InGaAlAs3 (space group Imm2) by PET-OMAD-S (machine-learned potential) -> formation energy -0.30 eV/atom
LiBiGe2O6 (space group P4/mmm), at 6 GPa by GGA-PBE -> lattice constant a 3.733 Å, lattice constant c 7.594 Å, density 7.174 g/cm³, mean distance to the nearest neighbour 2.014 Å, shortest distance from Ge to its first shell of neighbours 1.799 Å, longest distance from Ge to its first shell of neighbours 1.997 Å
B1 aluminum nitride, uniaxial strain ∥ [111]: +1% by GGA-PBEsol -> calculated smallest direct gap 5.361 eV; vs expt.: AlN (F-43m): smallest direct gap 5.93 eV (film, spectroscopic ellipsometry)
PtPdSnSi (space group #26) by PET-OMat-S (machine-learned potential) -> volume 17.9 Å³/atom
Mg2AuCu3 (space group R-3m), -0.75% biaxial strain in the (0001) plane by SevenNet-l3i5 (machine-learned potential) -> energy relative to the unstrained cell 0.729 meV/atom, mean in-plane stress, positive in tension -1.009 GPa
AuGa3 (space group #38), biaxially strained by +1.5% in the (001) plane by PET-OMat-S (machine-learned potential) -> volume 19.1 Å³/atom
B1 strontium telluride, biaxially strained by +0.8% in the (001) plane by LDA -> calculated band gap 1.44 eV; vs expt.: unstrained SrTe (Fm-3m): smallest direct gap 3.6 eV (optical spectroscopy)
C15 TiCo2 (space group #227) by PET-OMat-S (machine-learned potential) -> volume 12.2 Å³/atom; vs expt.: volume 12.55 Å³/atom (diffraction)
ordered Ge0.5Sn0.5O2 (space group #216) by GGA-PBE -> calculated band gap 1.83 eV
FeNbSe4 (space group #187) by LDA (remark: doubtful: it includes the strain energy of another functional's geometry) -> formation energy -0.56 eV/atom
Hf2Al3C4 (space group #194), shear strain of +3.6% between the [0001] and [1-100] directions by r²SCAN -> mean distance to the nearest neighbour 2.086 Å, shortest distance from Al to its first shell of neighbours 1.919 Å, longest distance from Al to its first shell of neighbours 2.059 Å
wurtzite gallium arsenide (space group #186) by GGA-PBEsol (remark: doubtful) -> density 5.300 g/cm³; vs expt.: GaAs (cubic, F-43m): density 5.35 g/cm³